{"formula": "YCo3B2", "sg": "P6/mmm", "xc": "HSE06+D3", "volume per atom [Å³ per atom]": 10.5, "experiment": "volume = 11.11 Å³/atom (diffraction)"}